First-principles data

formula	symmetry	system	method	remark	result	measured
GaSeS	P-1	-	LDA	without LO-TO splitting	highest zone-center phonon frequency 398 cm⁻¹	-
SnAu	Pm-3m	-	OFR2	-	formation energy 0.0 eV per atom	SnAu (P63/mmc): formation enthalpy = -30.5 kJ/mol (at 273 K, by metal solution calorimetry)
WRu2Zn	Fm-3m	-	vdW-DF3-opt1	-	density of states within about 0.2 eV of the Fermi level 0.162 states/eV per atom; mean Fermi velocity 4.841 10⁵ m/s; shear modulus (Hill average) 115.0 GPa; Young's modulus (Hill average) 303.6 GPa; elastic constant C11 403.9 GPa; elastic constant C12 217.9 GPa	-
D022 TaPd3	-	+1% biaxial strain in the (110) plane, other dimensions held	BLYP	-	density of states within about 0.2 eV of the Fermi level 0.404 states/eV per atom; mean Fermi velocity 5.038 10⁵ m/s	-
TaPt6Sn	P4/mmm	-	LAK	-	density of states within about 0.2 eV of the Fermi level 0.448 states/eV per atom	-
CsCl-type LaSb	-	-	rVV10	-	density of states within about 0.2 eV of the Fermi level 0.791 states/eV per atom; mean Fermi velocity 3.145 10⁵ m/s	-
In4CdS3	P2/c, No. 13	-	r2SCAN	-	formation energy -0.4 eV per atom	-
Ir2NiCuAl2	P4mm, No. 99	-3.6% uniaxial strain along [110], other dimensions held	PBEsol	-	density of states within about 0.4 eV of the Fermi level 0.529 states/eV per atom; energy relative to the unstrained cell 22.60 meV/atom; uniaxial stress, positive in tension -16.02 GPa	-
NbW3SSe7	P3m1, No. 156	-	r2SCAN+D3(BJ)	-	density 8.290 g/cm³; mean distance to the nearest neighbour 2.526 Å; lattice constant a 3.319 Å; lattice constant c 25.81 Å; mean distance from the Nb site to its 6 nearest neighbours 2.568 Å	-
Sr3WS6	C2/m, No. 12	-	HSE06	-	volume 26 Å³ per atom	-
Nb2Mo5Co	Pmmm, No. 47	-	PET-OMat-S (machine-learned potential)	-	shear modulus (Hill average) 82.56 GPa; Young's modulus (Hill average) 219.6 GPa; Poisson's ratio (Hill average) 0.330; longitudinal speed of sound in a polycrystal 5.846 km/s; transverse speed of sound in a polycrystal 2.945 km/s; elastic Debye temperature 391.8 K	-
ZrNbSe4	P2/m	-	LDA	-	density of states within about 0.2 eV of the Fermi level 0.459 states/eV per atom	-
MgSnZn2O4	Pmm2, No. 25	-	PBEsol	-	calculated band gap 1.2 eV	-
SrMnSb2	P4/nmm	+1.5% biaxial strain in the (001) plane	PBEsol	-	net magnetic moment 0.0 μB per atom	-
ordered MgFe5As1.5P0.5	C2, No. 5	-	MACE-MPA-0 (machine-learned potential)	doubtful: it relaxed to a cell whose proportions differ from the given one's by over 8%	lowest optical phonon at the zone centre (negative if imaginary) 36.18 cm⁻¹	-
Cu3Co4Ru	Cm, No. 8	-	HSE06	-	density of states within about 0.2 eV of the Fermi level 0.248 states/eV per atom; spin polarisation near the Fermi level -4.23 %; largest spin moment on one atom 2.169 μB	-
zinc blende BeTe	-	+0.8% biaxial strain in the (111) plane	HSE06	-	mean electron effective mass 0.35 electron masses	-
ErCoC	P4_2/mmc, No. 131	+1.6% uniaxial strain along [100], other dimensions held	r2SCAN	-	calculated band gap 0.0 eV	-
Ag8Al	I4/mmm, No. 139	-	PET-OMAD-S (machine-learned potential)	-	elastic constant C44 50.60 GPa; Poisson's ratio (Hill average) 0.348; longitudinal speed of sound in a polycrystal 4.065 km/s; transverse speed of sound in a polycrystal 1.960 km/s; elastic Debye temperature 258.0 K	-
In2NP	P3m1, No. 156	P3m1 order with 12% unlike pairs	PET-OMat-S (machine-learned potential)	-	energy relative to the P3m1 order with 25% unlike pairs -7.082 meV/atom	-
LaZn3Al	I4mm, No. 107	at 4 GPa	r2SCAN	-	density of states within about 0.2 eV of the Fermi level 0.389 states/eV per atom	-
ordered PbSn3Se3.5S0.5	Cm, No. 8	-	HSE06	-	calculated band gap 0.9 eV	-
Mg3IrAu2	P4/mmm, No. 123	-	r2SCAN	-	density of states within about 0.2 eV of the Fermi level 0.260 states/eV per atom; shear modulus (Hill average) 48.13 GPa; Young's modulus (Hill average) 125.9 GPa; elastic constant C11 168.2 GPa; elastic constant C12 79.37 GPa; elastic constant C13 92.43 GPa	-
CaMgAg2Au3	C2, No. 5	-	HSE12s	doubtful	density of states within about 0.2 eV of the Fermi level 0.309 states/eV per atom	-